Relaxed structures from a DFT study of interstitial Mn in HfSiO4 (I41/amd)

They can include metastable forms and reference structures, such as a clean host or a free molecule. Learned potentials proposed many of the starting structures, and made any amorphous part.

A periodic cell (Hf16MnO64Si16, charge +3, atomic moments summing to 3.8 μB), relaxed in r2SCAN with forces of up to 0.45 eV/Å left:
97
Lattice="6.5812 -6.5812 5.9708 6.5812 6.5812 5.9708 -6.5812 -6.5812 5.9708" pbc="T T T"
Mn 1.655 0.192 1.532
O -1.209 -1.709 2.639
O 1.24 -1.556 2.64
Si -0.005 -1.631 3.737
Hf 3.389 1.688 3.782
O 3.311 -0.437 4.105
O 3.325 -2.876 4.172
O 0.046 -2.852 4.797
O -0.013 -0.394 4.791
Hf 0.037 -4.933 5.206
Si 3.294 -1.625 5.235
O -2.044 -4.852 5.548
O 4.494 -4.959 5.641
O 2.06 1.637 5.564
O 4.503 1.661 5.641
O 2.079 -4.94 5.654
O -4.549 -5.011 5.873
O 2.072 -1.633 6.301
O 4.508 -1.615 6.309
Si 3.287 -4.932 6.741
Si -3.139 -4.797 6.685
Hf 0.001 -1.654 6.728
Hf 6.577 -1.625 6.725
Si 3.253 1.647 6.691
Hf 6.405 4.766 6.658
O -0.027 -6.152 7.122
O -0.001 -3.721 7.13
O 6.44 -3.706 7.092
O 6.59 0.414 7.125
O 6.619 2.824 7.122
O 6.414 -6.171 7.19
O -3.112 -6.146 7.735
O 3.325 -6.145 7.821
O -3.153 -3.697 7.838
O 3.302 -3.717 7.823
O 3.257 0.439 7.779
O 3.252 2.864 7.773
Hf 3.269 -8.217 8.235
Si 0.013 -4.938 8.201
Si 6.41 -4.823 8.219
Hf 3.28 -1.64 8.213
Si 6.598 1.61 8.211
Hf -3.119 -8.405 8.296
O -1.16 -8.252 8.64
O 1.238 -8.205 8.621
O 5.346 -1.666 8.644
O 7.785 -1.681 8.62
O -1.225 -1.631 8.633
O 1.212 -1.63 8.635
O 7.887 -5.088 8.927
O -1.194 -4.958 9.304
O 1.218 -4.946 9.291
O 5.369 1.643 9.252
O 7.802 1.627 9.3
O 5.364 -4.858 9.398
Hf 3.328 1.654 9.621
Si 0.057 -8.228 9.72
Hf 3.25 -4.925 9.739
Si 6.573 -1.666 9.71
Si -0.008 -1.63 9.705
Hf 9.855 1.604 9.733
O 3.255 -9.462 10.127
O 3.302 -7.01 10.123
O 9.831 -2.867 10.125
O 3.316 -0.387 10.134
O 9.849 -0.438 10.122
O 3.204 -2.841 10.175
O 0.033 -9.447 10.782
O 0.015 -7.017 10.79
O -0.021 -2.873 10.778
O 6.623 -2.902 10.779
O -0.033 -0.438 10.824
O 6.561 -0.448 10.79
Hf -0.07 -11.478 11.141
Si 3.293 -8.23 11.2
Hf 0.014 -4.978 11.186
Si 3.287 -1.599 11.209
Si 9.81 -1.649 11.192
Hf 6.516 -4.944 11.316
O 2.058 -4.957 11.617
O 4.486 -4.937 11.659
O 2.08 -8.252 12.289
O 4.519 -8.229 12.268
O 4.484 -1.709 12.307
O 11.027 -1.675 12.272
O 8.628 -1.626 12.289
O 2.039 -1.427 12.323
Si 3.258 -4.971 12.705
Hf 6.598 -1.638 12.682
O 6.591 -6.148 13.129
O 6.596 -3.722 13.134
O 3.273 -6.164 13.793
O 3.238 -3.751 13.785
Hf 3.29 -8.202 14.179
Si 6.596 -4.938 14.215
O 5.355 -4.923 15.269
O 7.796 -4.945 15.321

A periodic cell (Hf16MnO64Si16, charge +1, atomic moments summing to 3.8 μB), relaxed in r2SCAN with forces of up to 0.14 eV/Å left:
97
Lattice="6.5812 -6.5812 5.9708 6.5812 6.5812 5.9708 -6.5812 -6.5812 5.9708" pbc="T T T"
O -1.226 -1.697 2.661
O 1.225 -1.687 2.669
Si -0.014 -1.664 3.743
Hf 3.337 1.674 3.763
O 3.286 -0.427 4.124
O 3.317 -2.867 4.167
O 0.017 -2.868 4.824
O -0.017 -0.423 4.794
Hf 0.025 -4.937 5.218
Si 3.288 -1.63 5.229
O 2.07 -4.942 5.645
O 4.483 -4.915 5.617
O -2.035 -4.843 5.58
O 2.072 1.641 5.611
O 4.499 1.644 5.644
O -4.495 -4.994 5.752
O 2.07 -1.635 6.304
O 4.507 -1.618 6.304
Si 3.284 -4.933 6.723
Si -3.163 -4.84 6.711
Hf -0.002 -1.645 6.726
Hf 6.582 -1.623 6.72
Si 3.272 1.643 6.716
Hf 6.472 4.84 6.692
O -0.014 -6.146 7.134
O -0.002 -3.713 7.145
O 6.535 -3.683 7.117
O 6.589 0.417 7.131
O 6.572 2.824 7.119
O 6.291 -6.101 7.163
Mn -4.94 -6.546 7.456
O -3.01 -6.102 7.776
O 3.3 -6.147 7.804
O -3.248 -3.682 7.823
O 3.288 -3.714 7.794
O 3.272 0.431 7.801
O 3.267 2.858 7.797
Hf -3.186 -8.323 8.249
Hf 3.281 -8.224 8.22
Si 0.001 -4.933 8.216
Si 6.45 -4.841 8.228
Hf 3.288 -1.647 8.211
Si 6.582 1.624 8.211
O -1.165 -8.244 8.631
O 1.242 -8.21 8.63
O -1.22 -1.617 8.635
O 1.216 -1.636 8.635
O 5.356 -1.649 8.633
O 7.792 -1.643 8.627
O 7.782 -4.995 9.186
O -1.198 -4.916 9.32
O 1.216 -4.942 9.293
O 5.362 1.632 9.272
O 7.796 1.641 9.292
O 5.322 -4.842 9.36
Si 0.04 -8.223 9.713
Hf 3.262 -4.938 9.721
Si -0.002 -1.63 9.71
Si 6.576 -1.648 9.708
Hf 3.302 1.643 9.687
Hf 9.864 1.638 9.711
O 3.262 -9.454 10.129
O 3.302 -7.012 10.122
O 3.271 -2.868 10.113
O 9.841 -2.858 10.125
O 3.304 -0.423 10.145
O 9.858 -0.425 10.124
O 0.025 -9.44 10.784
O 0.009 -7.007 10.785
O -0.033 -2.867 10.771
O 6.606 -2.872 10.781
O 0.002 -0.428 10.816
O 6.566 -0.431 10.788
Hf -0.054 -11.488 11.175
Si 3.292 -8.229 11.202
Hf 0.005 -4.944 11.197
Hf 6.563 -4.938 11.224
Si 3.302 -1.666 11.194
Si 9.827 -1.641 11.197
O 2.071 -4.939 11.618
O 4.506 -4.949 11.638
O 2.076 -8.225 12.282
O 4.512 -8.231 12.276
O 2.062 -1.692 12.268
O 4.512 -1.695 12.279
O 11.031 -1.664 12.279
O 8.626 -1.629 12.28
Si 3.285 -4.957 12.699
Hf 6.587 -1.643 12.692
O 6.596 -6.15 13.108
O 6.6 -3.723 13.113
O 3.278 -6.164 13.779
O 3.295 -3.756 13.791
Hf 3.286 -8.203 14.188
Si 6.595 -4.937 14.193
O 5.369 -4.938 15.265
O 7.795 -4.941 15.298

A periodic cell (Hf16MnO64Si16, charge -1, atomic moments summing to 2 μB), relaxed in r2SCAN with forces of up to 0.18 eV/Å left:
97
Lattice="6.5812 -6.5812 5.9708 6.5812 6.5812 5.9708 -6.5812 -6.5812 5.9708" pbc="T T T"
Mn 1.678 0.069 1.528
O -1.195 -1.656 2.642
O 1.243 -1.715 2.686
Si -0.002 -1.666 3.742
Hf 3.336 1.642 3.753
O 3.314 -2.887 4.182
O 3.269 -0.446 4.208
O -0.024 -2.874 4.828
O 0.02 -0.436 4.799
Hf -0.098 -4.943 5.263
Si 3.286 -1.668 5.261
O 4.471 -4.931 5.611
O -2.187 -4.987 5.668
O 2.032 -4.937 5.659
O 2.071 1.631 5.688
O 4.516 1.633 5.652
O 2.064 -1.682 6.327
O 4.505 -1.643 6.33
Si -3.54 -4.961 6.712
Si 3.274 -4.93 6.71
Hf 6.581 -1.654 6.719
Hf -0.009 -1.649 6.719
Si 3.299 1.634 6.734
Hf 6.533 4.876 6.692
O 6.363 -6.167 7.097
O -0.035 -3.723 7.144
O 6.53 -3.692 7.106
O 6.548 2.821 7.134
O -0.006 -6.153 7.154
O 6.582 0.406 7.152
O 3.296 -6.146 7.792
O -3.27 -3.727 7.814
O 3.303 -3.715 7.796
O 3.307 0.418 7.806
O 3.308 2.865 7.794
O -3.017 -6.191 7.955
Hf 3.313 -8.214 8.21
Si 0.01 -4.933 8.23
Si 6.694 -4.9 8.191
Hf 3.29 -1.638 8.23
Si 6.57 1.622 8.23
Hf -3.204 -8.297 8.271
O -1.158 -8.235 8.625
O 1.256 -8.228 8.64
O 1.211 -1.664 8.621
O 7.79 -1.667 8.633
O -1.221 -1.633 8.63
O 5.358 -1.627 8.642
O -1.167 -4.913 9.346
O 1.251 -4.926 9.281
O 5.424 -4.93 9.273
O 5.357 1.637 9.315
O 7.788 1.646 9.297
O 7.802 -4.77 9.429
Si 0.038 -8.214 9.708
Hf 3.343 -4.924 9.688
Si 0 -1.642 9.7
Si 6.574 -1.638 9.715
Hf 9.845 1.62 9.709
Hf 3.268 1.694 9.719
O 3.395 -9.373 10.053
O 3.3 -6.973 10.127
O 3.308 -2.851 10.117
O 9.888 -2.866 10.127
O 3.243 -0.419 10.133
O 9.842 -0.438 10.116
O -0.052 -9.424 10.772
O 0.027 -7.001 10.786
O -0.019 -2.867 10.772
O 6.549 -2.832 10.814
O 0.032 -0.425 10.773
O 6.576 -0.416 10.79
Hf -0.012 -11.484 11.152
Si 3.306 -8.211 11.184
Hf 0.02 -4.94 11.208
Hf 6.588 -4.921 11.188
Si 3.291 -1.636 11.208
Si 9.843 -1.65 11.194
O 2.048 -11.098 11.378
O 2.077 -4.922 11.618
O 4.506 -4.942 11.597
O 2.075 -8.242 12.249
O 4.511 -8.222 12.274
O 2.063 -1.732 12.279
O 4.506 -1.655 12.284
O 8.631 -1.651 12.272
O 11.049 -1.645 12.272
Si 3.297 -4.966 12.688
Hf 6.575 -1.644 12.695
O 6.541 -6.167 13.084
O 6.553 -3.721 13.098
O 3.279 -6.191 13.754
O 3.331 -3.772 13.787
Hf 3.286 -8.277 14.171
Si 6.551 -4.951 14.157
O 7.781 -4.968 15.193
O 5.353 -4.953 15.259

A periodic cell (Hf16MnO64Si16, charge -3), relaxed in r2SCAN with forces of up to 0.22 eV/Å left:
97
Lattice="6.5812 -6.5812 5.9708 6.5812 6.5812 5.9708 -6.5812 -6.5812 5.9708" pbc="T T T"
Mn 1.639 0.101 1.49
O -1.193 -1.632 2.629
O 1.236 -1.689 2.657
Hf 3.149 1.576 3.594
Si 0.004 -1.615 3.723
O 3.3 -2.893 4.183
O 3.286 -0.468 4.197
O -0.012 -2.843 4.805
O 0.037 -0.413 4.814
Hf -0.091 -4.926 5.249
Si 3.295 -1.679 5.258
O -2.178 -5 5.627
O 4.487 -4.921 5.61
O 2.044 -4.932 5.669
O 2.051 1.544 5.708
O 4.517 1.61 5.651
O 2.074 -1.684 6.328
O 4.508 -1.663 6.337
Si -3.602 -4.973 6.632
Si 3.301 -4.932 6.707
Hf 6.585 -1.72 6.737
Hf -0.007 -1.637 6.702
Si 3.304 1.604 6.711
Hf 6.524 4.913 6.666
O 6.264 -6.211 7.066
O -0.037 -3.724 7.128
O 6.557 2.82 7.121
O -0.003 -6.153 7.15
O 6.578 -3.732 7.187
O 6.591 0.384 7.156
O 3.292 -6.152 7.788
O -3.294 -3.736 7.759
O 3.326 -3.724 7.811
O 3.338 0.402 7.804
O 3.289 2.85 7.77
O -2.987 -6.21 7.878
Hf 3.32 -8.214 8.19
Si -0.011 -4.932 8.229
Hf 3.292 -1.639 8.234
Si 6.595 1.62 8.213
Hf -3.236 -8.253 8.271
Si 6.887 -4.975 8.306
O -1.161 -8.262 8.643
O -1.223 -1.666 8.6
O 1.211 -1.686 8.61
O 5.353 -1.637 8.649
O 1.257 -8.257 8.661
O 7.784 -1.649 8.664
O 5.467 -4.999 9.313
O -1.198 -4.92 9.326
O 1.244 -4.931 9.269
O 5.376 1.653 9.294
O 7.805 1.652 9.294
O 7.733 -4.291 9.602
Si 0.033 -8.267 9.736
Hf 3.381 -4.928 9.69
Si -0.011 -1.68 9.679
Si 6.556 -1.63 9.738
Hf 9.896 1.619 9.72
Hf 3.287 1.723 9.695
O 3.483 -9.33 10
O 3.284 -6.962 10.129
O 9.919 -2.88 10.096
O 3.3 -2.843 10.131
O 9.844 -0.45 10.119
O 3.246 -0.413 10.122
O -0.005 -0.469 10.74
O -0.052 -9.464 10.815
O 0.021 -7.031 10.789
O -0.017 -2.895 10.754
O 6.584 -0.381 10.781
O 6.389 -2.749 10.907
Si 3.309 -8.213 11.171
Hf -0.024 -4.964 11.188
Hf 6.579 -4.862 11.219
Si 9.833 -1.683 11.174
Si 3.282 -1.615 11.213
O 2.14 -10.855 11.312
Hf 0.152 -11.589 11.355
O 2.062 -4.929 11.615
O 4.491 -4.929 11.616
O 2.081 -8.228 12.245
O 4.513 -8.222 12.26
O 2.054 -1.697 12.282
O 8.61 -1.675 12.251
O 11.027 -1.68 12.267
O 4.48 -1.629 12.307
Si 3.272 -4.963 12.696
Hf 6.548 -1.635 12.724
O 6.535 -6.181 13.107
O 6.582 -3.731 13.14
O 3.272 -6.198 13.752
O 3.308 -3.761 13.786
Hf 3.28 -8.3 14.168
Si 6.563 -4.977 14.199
O 5.344 -4.973 15.248
O 7.815 -5.037 15.208

A periodic cell (Hf16MnO64Si16, charge +5, atomic moments summing to 2 μB), relaxed in r2SCAN with forces of up to 0.34 eV/Å left:
97
Lattice="6.5812 -6.5812 5.9708 6.5812 6.5812 5.9708 -6.5812 -6.5812 5.9708" pbc="T T T"
O -1.219 -1.715 2.603
O 1.258 -1.368 2.585
Si -0.011 -1.577 3.699
Hf 3.386 1.669 3.687
O 3.311 -2.862 4.158
O 3.348 -0.41 4.17
O 0.04 -2.83 4.731
O -0.012 -0.376 4.79
Hf 0.01 -4.952 5.191
Si 3.293 -1.63 5.241
O 2.049 1.685 5.529
O -2.088 -5.119 5.57
O 2.048 -4.92 5.633
O 4.457 -4.944 5.619
O 4.494 1.736 5.607
O -4.655 -5.144 6.035
Si -3.256 -4.26 6.251
O 2.063 -1.655 6.294
O 4.499 -1.655 6.317
Si 3.246 1.697 6.649
Hf 6.408 4.796 6.609
Si 3.253 -4.907 6.712
Hf 0.004 -1.643 6.713
Hf 6.55 -1.615 6.735
O 0.026 -6.176 7.115
O 6.42 -6.187 7.135
O -0.051 -3.733 7.074
O 6.403 -3.706 7.087
O 6.526 0.435 7.108
O 6.659 2.859 7.111
Mn -4.843 -6.376 7.423
O -3.186 -3.639 7.712
O 3.262 0.44 7.703
O -3.162 -6.295 7.847
O 3.312 -6.128 7.786
O 3.285 -3.726 7.827
O 3.255 2.874 7.818
Hf 3.275 -8.146 8.072
Si 0 -4.943 8.167
Si 6.407 -4.863 8.177
Hf 3.268 -1.679 8.18
Si 6.598 1.638 8.185
Hf -3.07 -8.376 8.321
O -1.112 -8.27 8.632
O 1.299 -8.28 8.628
O 5.322 -1.666 8.642
O 7.762 -1.682 8.62
O -1.23 -1.644 8.613
O 1.205 -1.648 8.606
O 7.925 -5.13 8.806
O 5.361 1.684 9.234
O -1.201 -4.947 9.269
O 1.215 -4.94 9.258
O 7.788 1.612 9.284
O 5.378 -4.901 9.379
Hf 3.353 1.491 9.519
Si 0.102 -8.243 9.718
Hf 3.245 -4.936 9.73
Si 6.552 -1.673 9.703
Si -0.014 -1.636 9.678
Hf 9.834 1.627 9.707
O 3.305 -7.208 10.024
O 9.817 -2.868 10.055
O 3.291 -0.457 10.053
O 9.838 -0.422 10.103
O 3.189 -2.88 10.192
O 3.157 -9.816 10.838
O 0.083 -9.448 10.801
O 0.016 -7.015 10.767
O -0.007 -2.87 10.758
O 6.595 -2.908 10.773
O 6.546 -0.452 10.777
O -0.056 -0.432 10.778
Hf -0.132 -11.485 11.144
Si 9.799 -1.66 11.129
Hf -0.001 -4.975 11.16
Si 3.29 -1.615 11.197
Si 3.262 -8.19 11.286
Hf 6.502 -4.938 11.327
O 2.053 -5.023 11.583
O 4.461 -4.966 11.635
O 11.019 -1.679 12.208
O 8.626 -1.631 12.24
O 2.052 -8.074 12.343
O 4.523 -8.134 12.285
O 4.483 -1.716 12.292
O 2.018 -1.354 12.274
Si 3.236 -4.956 12.693
Hf 6.584 -1.643 12.666
O 6.604 -6.145 13.138
O 6.602 -3.725 13.129
O 3.189 -3.713 13.741
O 3.287 -6.121 13.809
Hf 3.277 -8.153 14.201
Si 6.608 -4.932 14.224
O 7.814 -4.951 15.338
O 5.354 -4.889 15.261

A periodic cell (Hf16MnO64Si16, charge +5, atomic moments summing to 3.8 μB), relaxed in r2SCAN with forces of up to 0.47 eV/Å left:
97
Lattice="6.5812 -6.5812 5.9708 6.5812 6.5812 5.9708 -6.5812 -6.5812 5.9708" pbc="T T T"
Mn 1.644 0.146 1.497
O -1.185 -1.697 2.625
O 1.276 -1.373 2.622
Si -0.002 -1.574 3.734
Hf 3.403 1.679 3.785
O 3.344 -0.439 4.129
O 3.319 -2.876 4.178
O 0.095 -2.828 4.75
O -0.016 -0.367 4.813
Hf 0.03 -4.923 5.195
Si 3.303 -1.631 5.249
O -2.102 -4.864 5.527
O 2.057 1.64 5.54
O 4.473 -4.966 5.642
O 4.511 1.673 5.633
O 2.061 -4.942 5.659
O -4.628 -5.166 6.1
O 2.076 -1.631 6.308
O 4.517 -1.633 6.321
Hf 6.356 4.757 6.613
Si 3.268 -4.931 6.745
Si -3.117 -4.843 6.73
Hf 0.006 -1.643 6.725
Hf 6.581 -1.63 6.735
Si 3.252 1.652 6.665
O -0.046 -6.143 7.113
O -0.014 -3.716 7.11
O 6.417 -3.719 7.091
O 6.591 0.416 7.122
O 6.651 2.841 7.121
O 6.408 -6.199 7.178
O -3.12 -6.201 7.759
O 3.332 -6.144 7.825
O -3.13 -3.719 7.848
O 3.299 -3.717 7.83
O 3.262 0.441 7.753
O 3.252 2.868 7.751
Hf 3.271 -8.208 8.229
Si 0.018 -4.931 8.193
Si 6.405 -4.842 8.209
Hf 3.279 -1.644 8.211
Si 6.619 1.619 8.198
Hf -3.07 -8.406 8.327
O -1.135 -8.259 8.648
O 1.252 -8.195 8.624
O 7.78 -1.692 8.62
O -1.23 -1.634 8.618
O 1.209 -1.63 8.631
O 5.34 -1.663 8.652
O 7.917 -5.165 8.834
O 5.386 1.662 9.239
O -1.187 -4.967 9.296
O 1.226 -4.941 9.279
O 7.809 1.621 9.299
O 5.39 -4.864 9.413
Hf 3.363 1.657 9.556
Si 0.08 -8.232 9.73
Hf 3.257 -4.925 9.743
Si 6.571 -1.662 9.714
Si -0.018 -1.63 9.691
Hf 9.848 1.599 9.732
O 3.246 -9.477 10.121
O 3.315 -7.018 10.124
O 9.815 -2.874 10.118
O 3.304 -0.367 10.125
O 9.841 -0.44 10.113
O 3.192 -2.828 10.187
O 0.052 -9.455 10.791
O 0.026 -7.022 10.797
O -0.033 -2.877 10.76
O 6.62 -2.894 10.79
O -0.059 -0.44 10.812
O 6.553 -0.436 10.785
Hf -0.119 -11.482 11.153
Si 3.297 -8.244 11.195
Hf 0.02 -4.983 11.177
Si 9.787 -1.651 11.178
Si 3.288 -1.575 11.204
Hf 6.503 -4.924 11.353
O 2.058 -4.961 11.61
O 4.479 -4.919 11.669
O 2.088 -8.271 12.29
O 4.527 -8.244 12.256
O 4.47 -1.697 12.314
O 11.001 -1.68 12.262
O 8.615 -1.614 12.285
O 2.011 -1.373 12.316
Si 3.247 -4.962 12.712
Hf 6.596 -1.627 12.682
O 6.605 -6.139 13.156
O 6.615 -3.714 13.159
O 3.276 -6.165 13.789
O 3.216 -3.739 13.787
Hf 3.288 -8.21 14.174
Si 6.615 -4.929 14.245
O 5.356 -4.908 15.276
O 7.81 -4.943 15.369

A periodic cell (Hf16MnO64Si16, charge -2, atomic moments summing to 1 μB), relaxed in r2SCAN with forces of up to 0.27 eV/Å left:
97
Lattice="6.5812 -6.5812 5.9708 6.5812 6.5812 5.9708 -6.5812 -6.5812 5.9708" pbc="T T T"
Mn 1.638 0.056 1.492
O -1.195 -1.63 2.628
O 1.234 -1.721 2.666
Si -0.001 -1.632 3.728
Hf 3.262 1.635 3.714
O 3.305 -2.885 4.179
O 3.256 -0.451 4.208
O -0.03 -2.853 4.814
O 0.046 -0.422 4.808
Hf -0.108 -4.93 5.261
Si 3.287 -1.671 5.261
O 4.466 -4.913 5.602
O 4.513 1.625 5.641
O -2.204 -5.003 5.663
O 2.031 -4.93 5.664
O 2.069 1.58 5.715
O 2.07 -1.69 6.331
O 4.507 -1.654 6.33
Si -3.612 -4.965 6.677
Si 3.282 -4.929 6.707
Hf 6.583 -1.711 6.738
Hf -0.006 -1.64 6.706
Si 3.312 1.617 6.733
Hf 6.513 4.879 6.664
O 6.331 -6.205 6.986
O -0.039 -3.723 7.134
O 6.576 -3.735 7.147
O 6.54 2.809 7.126
O -0.01 -6.152 7.155
O 6.585 0.386 7.158
O 3.296 -6.15 7.783
O -3.293 -3.735 7.794
O 3.325 -3.723 7.805
O 3.339 0.407 7.811
O 3.306 2.859 7.786
O -3.06 -6.203 7.951
Hf 3.315 -8.213 8.203
Si 0.006 -4.93 8.231
Hf 3.292 -1.64 8.232
Si 6.578 1.613 8.224
Hf -3.23 -8.283 8.275
Si 6.892 -4.969 8.258
O -1.168 -8.24 8.637
O -1.221 -1.656 8.608
O 1.215 -1.692 8.607
O 5.358 -1.636 8.642
O 1.252 -8.246 8.652
O 7.791 -1.659 8.662
O 5.489 -5.003 9.277
O -1.179 -4.916 9.335
O 1.256 -4.93 9.274
O 5.364 1.644 9.311
O 7.795 1.652 9.293
O 7.793 -4.396 9.572
Si 0.03 -8.239 9.723
Hf 3.395 -4.929 9.678
Si -0.001 -1.673 9.678
Si 6.561 -1.63 9.731
Hf 9.862 1.622 9.71
Hf 3.272 1.708 9.716
O 3.445 -9.349 10.026
O 3.291 -6.967 10.126
O 3.317 -2.852 10.123
O 9.936 -2.861 10.117
O 3.24 -0.42 10.129
O 9.842 -0.436 10.12
O 0.032 -0.454 10.732
O -0.07 -9.444 10.793
O 0.024 -7.018 10.79
O -0.022 -2.887 10.759
O 6.576 -0.388 10.784
O 6.428 -2.771 10.881
Hf 0.033 -11.531 11.231
Si 3.307 -8.21 11.178
Hf 0.011 -4.962 11.199
Hf 6.595 -4.878 11.194
Si 9.836 -1.656 11.187
Si 3.286 -1.631 11.209
O 2.079 -10.956 11.335
O 2.074 -4.928 11.617
O 4.505 -4.935 11.598
O 2.076 -8.238 12.247
O 4.51 -8.219 12.267
O 2.052 -1.725 12.271
O 8.614 -1.664 12.258
O 11.033 -1.66 12.272
O 4.48 -1.629 12.309
Si 3.292 -4.968 12.686
Hf 6.552 -1.635 12.709
O 6.532 -6.174 13.097
O 6.564 -3.723 13.124
O 3.283 -6.195 13.751
O 3.329 -3.771 13.784
Hf 3.284 -8.291 14.169
Si 6.558 -4.966 14.177
O 7.801 -5.005 15.195
O 5.357 -4.96 15.268

A periodic cell (Hf16MnO64Si16, atomic moments summing to 2.9 μB), relaxed in r2SCAN with forces of up to 0.24 eV/Å left:
97
Lattice="6.5812 -6.5812 5.9708 6.5812 6.5812 5.9708 -6.5812 -6.5812 5.9708" pbc="T T T"
O 1.215 -1.649 2.64
O -1.234 -1.692 2.672
Si -0.005 -1.641 3.734
Hf 3.299 1.69 3.806
O 3.27 -0.414 4.141
O 3.281 -2.848 4.15
O 0.023 -2.857 4.814
O 0.025 -0.42 4.805
Hf 0.015 -4.928 5.225
Si 3.287 -1.627 5.23
O -2.043 -4.87 5.626
O 4.449 -4.868 5.583
O -4.475 -4.916 5.664
O 2.057 -4.931 5.652
O 2.095 1.632 5.702
O 4.519 1.639 5.657
O 2.081 -1.639 6.317
O 4.51 -1.637 6.299
Si 3.285 -4.93 6.716
Si -3.214 -4.833 6.728
Hf 6.586 -1.688 6.739
Hf 0.003 -1.637 6.714
Hf 6.451 4.843 6.679
Si 3.316 1.636 6.755
O 6.169 -6.163 7.008
O -0.011 -6.145 7.138
O 0.004 -3.712 7.145
O 6.582 -3.745 7.129
O 6.595 0.385 7.147
O 6.566 2.802 7.123
Mn -5.057 -6.494 7.163
O 3.292 -6.156 7.783
O -3.164 -6.118 7.781
O -3.243 -3.672 7.833
O 3.311 -3.723 7.801
O 3.323 0.419 7.83
O 3.302 2.855 7.827
Hf -3.242 -8.279 8.247
Hf 3.276 -8.227 8.227
Si 6.704 -4.983 8.232
Si 0.013 -4.932 8.223
Hf 3.297 -1.655 8.215
Si 6.581 1.604 8.214
O -1.2 -8.229 8.646
O 1.223 -8.225 8.635
O 1.228 -1.674 8.627
O 5.362 -1.654 8.627
O -1.215 -1.627 8.618
O 7.797 -1.661 8.659
O 5.425 -4.982 9.297
O -1.203 -4.94 9.307
O 1.24 -4.944 9.289
O 5.368 1.631 9.293
O 7.801 1.645 9.289
O 7.808 -4.663 9.477
Si 0.018 -8.23 9.718
Hf 3.35 -4.952 9.691
Si 0.003 -1.659 9.692
Si 6.565 -1.643 9.721
Hf 3.297 1.646 9.709
Hf 9.862 1.655 9.698
O 3.27 -9.446 10.134
O 3.291 -7.013 10.118
O 3.318 -2.882 10.107
O 9.883 -2.837 10.133
O 9.85 -0.411 10.131
O 3.288 -0.435 10.153
O 0.003 -9.448 10.789
O 0.013 -7.02 10.795
O -0.049 -2.888 10.759
O 6.501 -2.816 10.843
O 0.023 -0.443 10.763
O 6.565 -0.407 10.781
Hf -0.083 -11.506 11.188
Si 3.29 -8.223 11.204
Hf 0.026 -4.965 11.197
Hf 6.596 -4.903 11.205
Si 3.301 -1.683 11.192
Si 9.814 -1.629 11.203
O 2.084 -4.936 11.613
O 4.514 -4.94 11.61
O 2.08 -8.229 12.292
O 4.516 -8.219 12.268
O 2.054 -1.749 12.252
O 11.002 -1.676 12.293
O 4.482 -1.648 12.306
O 8.602 -1.636 12.275
Si 3.3 -4.943 12.685
Hf 6.56 -1.638 12.703
O 6.594 -6.157 13.114
O 6.584 -3.716 13.127
O 3.292 -6.153 13.769
O 3.313 -3.736 13.778
Hf 3.289 -8.199 14.194
Si 6.594 -4.944 14.192
O 5.363 -4.942 15.259
O 7.803 -4.948 15.277

A periodic cell (Hf16MnO64Si16, charge +2, atomic moments summing to 4.7 μB), relaxed in r2SCAN with forces of up to 0.34 eV/Å left:
97
Lattice="6.5812 -6.5812 5.9708 6.5812 6.5812 5.9708 -6.5812 -6.5812 5.9708" pbc="T T T"
Mn 1.643 0.118 1.499
O -1.217 -1.711 2.641
O 1.228 -1.593 2.638
Si -0.01 -1.644 3.734
Hf 3.347 1.678 3.766
O 3.301 -0.441 4.108
O 3.317 -2.87 4.162
O 0.041 -2.858 4.8
O -0.025 -0.412 4.79
Hf 0.032 -4.932 5.209
Si 3.291 -1.629 5.232
O 2.073 -4.944 5.646
O 4.482 -4.926 5.621
O -2.033 -4.837 5.562
O 2.074 1.634 5.597
O 4.503 1.649 5.644
O -4.51 -5.007 5.809
O 2.07 -1.633 6.301
O 4.509 -1.62 6.303
Si 3.284 -4.933 6.729
Si -3.138 -4.823 6.704
Hf -0.001 -1.644 6.724
Hf 6.583 -1.624 6.726
Si 3.269 1.641 6.711
Hf 6.411 4.782 6.664
O -0.022 -6.15 7.131
O -0.003 -3.716 7.135
O 6.497 -3.683 7.112
O 6.589 0.418 7.124
O 6.592 2.828 7.122
O 6.317 -6.11 7.172
O 3.308 -6.15 7.807
O -3.03 -6.11 7.767
O -3.21 -3.683 7.827
O 3.289 -3.717 7.805
O 3.269 0.432 7.798
O 3.263 2.859 7.79
Hf 3.272 -8.223 8.233
Si 0.002 -4.933 8.209
Si 6.424 -4.823 8.235
Hf 3.287 -1.646 8.214
Si 6.589 1.614 8.211
Hf -3.124 -8.382 8.275
O -1.16 -8.261 8.639
O 1.238 -8.21 8.624
O 5.352 -1.651 8.638
O -1.223 -1.62 8.635
O 1.216 -1.633 8.638
O 7.789 -1.65 8.626
O 7.796 -5.007 9.13
O -1.196 -4.925 9.318
O 1.214 -4.944 9.292
O 5.364 1.636 9.26
O 7.801 1.637 9.29
O 5.319 -4.837 9.377
Si 0.054 -8.231 9.72
Hf 3.255 -4.933 9.731
Si -0.005 -1.629 9.706
Si 6.575 -1.65 9.709
Hf 3.31 1.644 9.668
Hf 9.861 1.615 9.72
O 3.256 -9.457 10.127
O 3.303 -7.013 10.121
O 3.245 -2.858 10.138
O 9.834 -2.865 10.123
O 3.312 -0.411 10.149
O 9.855 -0.432 10.126
O 0.032 -9.446 10.786
O 0.012 -7.013 10.784
O -0.031 -2.87 10.777
O 6.613 -2.876 10.782
O -0.015 -0.441 10.832
O 6.565 -0.433 10.789
Hf -0.062 -11.484 11.171
Si 3.292 -8.23 11.2
Hf 0.009 -4.967 11.188
Hf 6.555 -4.938 11.243
Si 3.296 -1.644 11.204
Si 9.813 -1.65 11.189
O 2.066 -4.944 11.62
O 4.504 -4.945 11.649
O 2.078 -8.232 12.283
O 4.516 -8.233 12.271
O 4.503 -1.71 12.297
O 11.027 -1.681 12.27
O 2.059 -1.592 12.301
O 8.63 -1.629 12.286
Si 3.279 -4.967 12.698
Hf 6.595 -1.642 12.679
O 6.599 -6.149 13.111
O 6.605 -3.722 13.119
O 3.278 -6.164 13.786
O 3.275 -3.754 13.788
Hf 3.285 -8.205 14.181
Si 6.598 -4.94 14.198
O 5.365 -4.933 15.265
O 7.793 -4.948 15.312
